{"formula": "Zn16Ge15SiAs8P24", "sg": "P1", "xc": "r²SCANh", "magnetization M [μ_B/atom]": 0.00}
{"formula": "cobalt carbodiimide (CoCN2)", "sg": "P63/mmc", "xc": "r²SCAN+U", "mass per unit volume [g/cm³]": 3.92}
{"formula": "V4SiC2", "sg": "P63/mmc", "xc": "r2SCAN", "formation energy [eV per atom]": -0.58}
{"formula": "Ca13Au7 (4-1-32) surface", "sg": "R-3", "xc": "r2SCAN", "work function Φ [eV]": 2.87}
{"formula": "Cr15Ta16MoO88", "sg": "R3m", "xc": "HSE06", "computed E_g [eV]": 3.16}
{"formula": "rock-salt zinc oxide (311) surface", "xc": "r2SCAN", "specific surface energy [J m-2]": 1.18}
{"formula": "Fe5Co4Ge", "sg": "R-3m", "case": "elements: metals", "xc": "r2SCAN", "lowest antisite pair formation energy [eV]": -0.04}
{"formula": "Ba2Nb5O9", "sg": "P4/mmm", "xc": "r2SCAN", "surface energy for the energetically favored orientation and termination [J m-2]": 1.00}
{"formula": "zinc-blende gallium arsenide", "sg": "F-43m", "xc": "r2SCAN", "mass per unit volume [g/cm³]": 5.27, "decomposition energy ΔE_d (compound minus competing phases) [meV per atom]": -451, "cohesion energy [eV per atom]": 3.30, "lab value": "density = 5.32 g/cm³ (zincblende, 300 K), cohesive energy = 146 kcal/mol (ZnS type, atomization enthalpy at 298 K, thermochemical cycle)"}
{"formula": "strontium disulfide (SrS2)", "sg": "I4/mcm", "xc": "HSE06", "computed E_g [eV]": 2.34, "lab value": "SrS2 (C2/c): band gap = 2.47 eV (nanostructure, diffuse reflectance)"}
{"formula": "Mg2Te3O8", "sg": "C2/c", "xc": "the study of doping limits (r²SCAN, against HSE06's band edges)", "n-type doping limit below the conduction band minimum [eV]": 1.28, "p-type doping limit above the VBM [eV]": 1.06}
{"formula": "Zr4GeN2 (130) surface", "sg": "Cmcm", "xc": "r2SCAN", "r2SCAN molecular adsorption energy of H2O [eV]": -0.86}
{"formula": "Sc6Te2S3", "sg": "C2/m", "xc": "r2SCAN", "magnetization M [μ_B/atom]": 0.00}
{"formula": "SnGeO4", "sg": "I41md", "xc": "r2SCAN", "formation energy [eV per atom]": -1.79}
{"formula": "orthorhombic ruthenium ditelluride (101) surface", "xc": "r2SCAN", "specific surface energy [J m-2]": 0.74}
{"formula": "Cu2HgSnTe4", "sg": "I-42m", "case": "face: (0 0 1)", "xc": "r²SCAN+rVV10, with faces that a learned potential relaxed and DFT didn't", "formation energy of a 5 nm nanoparticle from MLIP-relaxed slabs (no DFT relaxation) [eV per atom]": -0.056}